When Sn4SiGe3O16 [Imm2] is calculated with DFT (PBE), the electron effective mass is 0.20 electron masses.
We ran HSE06@PBE on a vacancy-ordered double perovskite PtRb$_2$I$_6$(111) slab (thickness t = 6.4 Å) and found that its electron affinity is 4.42 eV.
We ran PET-OMAD-S (machine-learned potential) on NbO$_2$ [C2/m, monoclinic] and found that its volume is 13.3 Å³ per atom. Experimentally, NbO2 (I41/a) has a volume of 11.71 Å³/atom (diffraction).
When a neutral Al vacancy (site 1 of 2) in Al2BAs3 [P3m1] (24-atom cell) is calculated with hybrid DFT (HSE06) (remark: doubtful), the net spin moment of the cell is 0.500 μB and the largest spin moment on one atom is 0.084 μB.
We ran DFT (PBE) on a rocksalt PbTe(001) slab (thickness t = 16.4 Å) and found that its surface energy is 0.17 J/m².
When CuAl3 [R-3m] is calculated with EAM (force field), the volume is 14.4 Å³ per atom.
We ran DFT (PBEsol) on a Cu$_2$BaPAs(100) slab [I4mm, tetragonal] (thickness t = 8.2 Å) and found that its surface energy is 0.71 J/m².
We ran optB88-vdW on a MoTi$_3$N$_2$(010) slab [Imm2, orthorhombic] (thickness t = 6.2 Å) (remark: doubtful: it includes the strain energy of another functional's geometry) and found that its surface energy is 2.12 J/m².
When a neutral carbon vacancy (V$_\text{C}$) (next to 1 Nb and 3 Si) in NbSiC$_2$ [P6$_3$mc, hexagonal] (32-atom supercell) is calculated with DFT (PBE), the density of states within about 0.4 eV of the Fermi level is 0.447 states/eV per atom.
When SnZrGe$_2$O$_8$ [P$\bar{1}$, triclinic] is calculated with rigid-ion Morse (force field), the elastic Debye temperature is 683.5 K.
We ran rigid-ion Morse (force field) on SnZnMgO$_4$ [Imma, orthorhombic] and found that its shear modulus (Hill average) is 49.49 GPa and its Young's modulus (Hill average) is 134.0 GPa.
When a ZnAl$_3$(111) slab [Pm$\bar{3}$m, cubic] (thickness t = 9.3 Å) is calculated with DFT (LDA) (remark: doubtful: it includes the strain energy of another functional's geometry), the surface energy is 0.92 J/m².